Simulation summary

Crystal, Symmetry, Case, Functional, Remark, Result, measured
Ag2CuSn (100) surface, Pmn21, 4.7 Å film, r²SCAN, -, calculated bandgap 0.00 eV, -
ordered Ga0.4Al0.6As, Imm2, -, GLLB-SC, -, calculated lowest direct band-gap energy E_dir 1.969 eV, -
Hf2Ti3CN4, R3m, "Zr substituting for Hf (next to 6 N), 16.7% Zr", GGA-PBE, -, a 3.117 Å; lattice constant c 37.95 Å; average distance from the dopant site to its 6 nearest neighbors 2.262 Å; atomic volume change ΔΩ/Ω0 0.247 %, -
δ′-NTi2 (001) surface, -, 11.1 Å film, GGA-PBE, -, ⟨dNN⟩ 2.057 Å; film thickness t from the outermost nuclear positions 9.109 Å; closest atom–atom distance 2.020 Å, -
Ru2Al3, I4/mmm, -, PET-OMat-S (machine-learned potential), -, E_form -0.68 eV atom⁻¹, -
NTi, -, "W at the Ti position (W_Ti), 1 in 16", GGA-PBE, -, a 4.253 Å; average distance from the dopant site to its 6 nearest neighbors 2.152 Å; atomic volume change ΔΩ/Ω0 0.395 %, -
Tl6Al2Ga4S3Se9, Cm, -, HSE06@PBE, -, calculated bandgap 0.83 eV, -
ordered Ge0.3125Si0.6875, Pm, -, GGA-PBE, -, a 6.778 Å; unit cell dimension b 3.917 Å; lattice constant c 12.93 Å, -
Bi2Sb2SeTe5 (010) surface, Cm, 4.3 Å film, GGA-PBE, -, electron affinity χ 3.53 eV, -
AsGa3In3P3Sb2, Cm, -, PET-OMAD-S (machine-learned potential), -, V/N 25.8 Å³/atom, -
MoSTe, R3m, "two-dimensional crystal, 2 layers", PBE+D3(BJ), doubtful, electron affinity χ 5.83 eV, -
rock-salt SSr (110) surface, -, 8.5 Å film, r²SCAN, -, calculated lowest direct band-gap energy E_dir 2.752 eV, "bulk SSr (NaCl type, Fm-3m): smallest direct gap = 4.83 eV (single crystal, 2 K, direct gap at X point)"
CoF4Mn, Cmmm, -, GGA-PBEsol, not the ground state, V/N 12.2 Å³/atom, -
tetragonal InTe, -, -, optB86b-vdW, doubtful: it includes the strain energy of another functional's geometry, E_form -0.28 eV atom⁻¹, "formation enthalpy = -71.2 kJ/mol, or -0.369 eV/atom (298.15 K, direct synthesis in a calorimetric bomb)"
β-InSe, -, "two-dimensional crystal, 2 layers", r²SCAN, -, VBM depth below vacuum 5.95 eV, -
ordered Sn0.5Si0.5C (110) surface, I-42d, 5.0 Å film, PET-OMat-S (machine-learned potential), -, surface energy 2.04 J m-2, -
In3P2Sb (11-20) surface, P3m1, 8.6 Å film, GGA-PBE, -, VBM depth below vacuum 4.92 eV, -
GaN3Sc2, Cmc21, -, r²SCAN, -, largest normal-mode wavenumber at the simulation cell's Brillouin-zone center 678.0 cm⁻¹, -
CoNi2Si6, P-3m1, -, GGA-PBE, -, a 3.804 Å; lattice constant c 9.408 Å; theoretical density 4.857 g/cc; ⟨dNN⟩ 2.314 Å; closest atom–atom distance 2.288 Å, -
Ge2Pd6Si, P3, -, GGA-PBE, -, electronic density of states near the Fermi level (within about 0.4 eV) 0.225 states/eV per atom, -
ordered Ge0.75Si0.25, R3m, "Ga at the Ge position (Ga_Ge) (next to 1 Ge and 3 Si), 1 in 21", revPBE, doubtful: it includes the strain energy of another functional's geometry, substitution energy E_sub 0.38 eV, -
ZrSnS2Te2, -, sheet, r²SCAN, doubtful, electron work function 5.05 eV, -
SnGeSSe, Pmc21, -, rev-vdW-DF2, -, a 3.914 Å; unit cell dimension b 4.494 Å; lattice constant c 10.99 Å; theoretical density 5.195 g/cc; ⟨dNN⟩ 2.574 Å; average interlayer spacing 5.494 Å, -
Ag6InSn, Pmm2, "neutral In on the Ag site (In_Ag) (site 1 of 4), 32-atom cell, from the pure elements", revPBE, doubtful: it includes the strain energy of another functional's geometry, E_form -0.05 eV, -